First-principles data

GGA-PBEsol gives ordered Ta0.5Nb0.5C (#115) a B0 of 228 GPa.

GGA-PBE predicts that fluorite-type Ga2Au has a B0 of 71 GPa.

GGA-PBEsol gives γ-CuTi-type AgZr a B0 of 121 GPa.

GGA-PBEsol gives wurtzite AlN (#186) (ε_biax = +2% in the (0001) plane) a B0 of 178 GPa. Experimentally, AlN (wurtzite, P63mc) has a bulk modulus of 208 GPa (powder, high-pressure XRD).

PET-OMat-S (machine-learned potential) predicts that Ta2NbC3 (#164) has a B0 of 304 GPa.

GGA-PBEsol predicts that MgCu2-type Al2Sc has a B0 of 93 GPa.

GGA-PBEsol gives In3La (#221) a B0 of 59 GPa.

GGA-PBEsol predicts that ordered In0.5Al0.5N (#156) (ε_biax = -2.4% in the (10-10) plane) has a B0 of 183 GPa.

r²SCAN gives ordered Ta0.5Nb0.5Mo (#10) a B0 of 230 GPa.

GGA-PBEsol predicts that B4P3N (#215) has a B0 of 196 GPa.

GGA-PBEsol gives RbICl2 (#166) a B0 of 12 GPa.

PET-OMAD-S (machine-learned potential) gives RuNbSi (#216) a B0 of 188 GPa.

GGA-PBEsol predicts that Na2O (#225) has a B0 of 49 GPa. When it is measured, the bulk modulus is 55.6 GPa (synchrotron powder X-ray diffraction in a diamond anvil cell).

GGA-PBEsol gives wurtzite SiC (ε_biax = +3% in the (0001) plane) a B0 of 178 GPa. In experiments on unstrained SiC (phase not stated), the bulk modulus is 224 GPa.

GGA-PBEsol predicts that ordered MgAgSb0.25As0.75 (#215) has a B0 of 73 GPa.

r²SCAN predicts that WTiC2 (Pmm2) has a B0 of 284 GPa.

GGA-PBEsol gives ordered Sn0.25Si0.75 (#115) a B0 of 76 GPa.

GGA-PBEsol gives CdS (#194) a B0 of 83 GPa. Experiment gives CdS (hexagonal, P63mc) a bulk modulus of 61.4 GPa (single crystal, 293 K, Reuss value from single-crystal elastic constants).

GGA-PBEsol gives beta-BiKS2 a B0 of 42 GPa.

r²SCAN predicts that Al3NiCoPt (#99) has a B0 of 194 GPa.

PET-OMAD-S (machine-learned potential) predicts that Pb3Al (#221) has a B0 of 43 GPa.

PET-OMAD-S (machine-learned potential) predicts that Zn2MgSSe2 (#119) has a B0 of 60 GPa.

GGA-PBEsol gives NiOs3Al4 (Im-3m) a B0 of 233 GPa.

GGA-PBE gives fcc Ir (#225) a B0 of 339 GPa. In the lab, it shows a bulk modulus of 358 GPa (298 K).

LDA gives ordered YAs0.25P0.75 (#221) a B0 of 95 GPa.

MACE-MPA-0 (machine-learned potential) gives B2 CoGa (Pm-3m) a B0 of 178 GPa.

GGA-PBE predicts that rock-salt MgS (#225) (15 GPa) has a B0 of 131 GPa. Experiment gives MgS (Fm-3m) at ambient pressure a bulk modulus of 78.9 GPa.

GGA-PBEsol predicts that rock-salt ZrC (#225) has a B0 of 237 GPa. Experimentally, it has a bulk modulus of 206 GPa (298 K).

SevenNet-0+D3(BJ) (machine-learned potential) gives CdCS3 (#167) a B0 of 55 GPa.

LAK gives B2 RuHf a B0 of 193 GPa.

GGA-PBE predicts that rock-salt LiCl has a B0 of 32 GPa. Experimentally, LiCl (Fm-3m) has a bulk modulus of 31.9 GPa (piston volume).

MACE-MPA-0 (machine-learned potential) predicts that PdLuGe (#186) has a B0 of 112 GPa.